Compound; Symmetry; System; Method; Cell volume per atom [Å³/atom]; measured
CsRb3Pd2H8; P-4; -; r2SCAN meta-GGA; 21.9; -
RbAuF4; P4/mmm; -; SG4; 19.5; RbAuF4 (I4/mcm): volume 18.86 Å³/atom (diffraction)
Sr₂P₂O₂Se₃; No. 12; -; r2SCAN meta-GGA; 21.6; -
LaRuSi2; Cmcm; -; DFT (PBEsol); 18.9; -
Ta₃TiCr₂Pt₂ intermetallic; No. 107; -; r2SCAN meta-GGA; 15.4; -
MoAs₂ (molybdenum diarsenide); No. 36; biaxial ε∥ = -1%, (001) plane; PET-OMat-S (machine-learned potential); 17.0; unstrained MoAs2 (C2): volume 16.77 Å³/atom (diffraction)
Mg₃Pt₂Ga₄ intermetallic; No. 12; -; BEEF-vdW; 17.5; -
CaGa intermetallic; No. 62; -; r2SCAN+D4; 26.0; -